Computed values

According to r2SCAN, Mg2Pd (space group I4/mcm) has a phonon-induced electrical resistivity parallel to the basal plane at 300 K of 7.478 μΩ·cm, a phonon contribution to the c-axis resistivity at 300 K of 15.24 μΩ·cm, a λep of 0.184 and an electron mean free path λ (300 K) of 20.81 nm. According to PET-MAD-S 1.6 (machine-learned potential), Sn2CGe (space group P3m1, #156) has a heat of formation of 0.62 eV/atom. At the rSCAN level, YRu2P2 (space group I4/mmm, #139) shows a density of states within about 0.2 eV of the Fermi energy of 0.349 states/eV per atom. At the LDA level, Sn2GeSe6 (space group R-3, #148) (remark: doubtful: the gap is so narrow that the bands may be inverted) shows a hole effective mass (harmonic mean over directions) of 0.376 m0. According to r2SCAN, Mg2AgAlTe4 (space group I-42m, #121) has a heat of formation of -0.75 eV/atom. At the HSE06 level, NaCl-type indium monotelluride (-3% uniaxial strain along [111], other dimensions held) shows a computed band-gap energy of 0.00 eV. Experiment gives unstrained InTe (tetragonal TlSe-type, I4/mcm) a band gap of 0.4 eV (77 K, scanning tunnelling spectroscopy). According to rev-vdW-DF2, ordered CsAlSe1.5S0.5 (space group Pm, #6) has a conduction-band effective mass of 0.32 m0. According to MS-B86bl, Zr2TiAg (space group P42/mmc, #131) (remark: doubtful: it includes the strain energy of another functional's geometry) has a heat of formation of -0.02 eV/atom. At the r2SCAN level, AgCuAl2 (space group P63mc, #186) (on the lattice of IrCuAl2) shows an average distance from each atom to its closest neighbor of 2.479 Å and a ⟨d⟩ from the Ag site to its 11 NNs of 2.687 Å. At the r2SCAN level, Ti3Zn2Ga (space group P4/mmm, #123) (-0.75% biaxial strain in the (001) plane) shows a minimum optical phonon frequency ω_min at the Γ point (imaginary modes negative) of 107.1 cm⁻¹. According to PBEsol, Zr6WPt (space group I4/mmm, #139) (on the lattice of Nb6WPt) has a computed band-gap energy of 0.00 eV. At the LDA level, ScRu2GeP (space group I4mm, #107) (on the lattice of LaRu2GeP) shows a density of states within about 0.2 eV of the Fermi energy of 0.433 states/eV per atom.